* trigonal SnSi5C3Ge3 (space group P3m1): GFN1-xTB (tight binding) mean atomic volume 17 A^3/atom
* InAl3O6 (space group R3), +0.75% biaxial strain in the (10-10) plane: PET-MAD-S 1.6+D3(BJ) (machine-learned potential) E(ε) − E(0) 1.363 meV atom⁻¹, mean in-plane normal stress in the tension-positive convention 3.091 GPa
* 2H-silicon carbide (space group P63mc): GGA-PBE (remark: doubtful: it includes the strain energy of another functional's geometry) E − E(R3m) 3.43 meV atom⁻¹
* trigonal Nb2O3Se (space group P3m1), -3% equibiaxial strain in (0001): DFT-LDA calculated band gap 0.0 eV
* NiGe (space group Pm-3m): r²SCAN mean atomic volume 13 A^3/atom [measured: NiGe (Pnma): volume 13.40 Å³/atom (diffraction)]
* trigonal WTi3CN3 (space group P3m1), +1.5% strain applied along the [11-20] axis: GGA-PBE a 2.935 Å, unit-cell edge length c 10.94 Å, mass per unit volume 7.694 g/cm³, average nearest-neighbor distance ⟨d_NN⟩ 2.134 Å, shortest C–neighbor distance in the first coordination shell 2.107 Å, first-shell C bond distance (max.) 2.196 Å
* rhombohedral Mg2AuCu3 (space group R-3m): SevenNet-l3i5 (machine-learned potential) lowest zone-centre optic mode frequency (negative when imaginary) 49.20 1/cm
* orthorhombic PbHfSi2O8 (space group Imm2): GGA-PBEsol calculated direct band gap 1.452 eV